Simulation summary

TM gives L12 Fe₃Ge (+3% biaxial strain in the (001) plane) a V/N of 11.8 Å³/atom. In the lab, unstrained Fe3Ge (P63/mmc) shows a volume of 12.21 Å³/atom (diffraction).

LDA predicts that FeRh₂Ge in Fm-3m, cubic has a DOS within ~0.2 eV of E_F of 1.382 states/eV per atom, a mean Fermi speed of 1.750 10⁵ m/s, a near-E_F spin polarization of -79.54 % and a maximum local spin moment of 2.766 Bohr magnetons.

MGGAC gives Mg3Cd2ZnSe6 in P3m1 (on the lattice of Mg3Cd2ZnS6) a calculated lowest direct band-gap energy E_dir of 2.772 eV.

LDA gives Ti₆NiBi₂ in P-62m, hexagonal a V/N of 17.4 Å³/atom.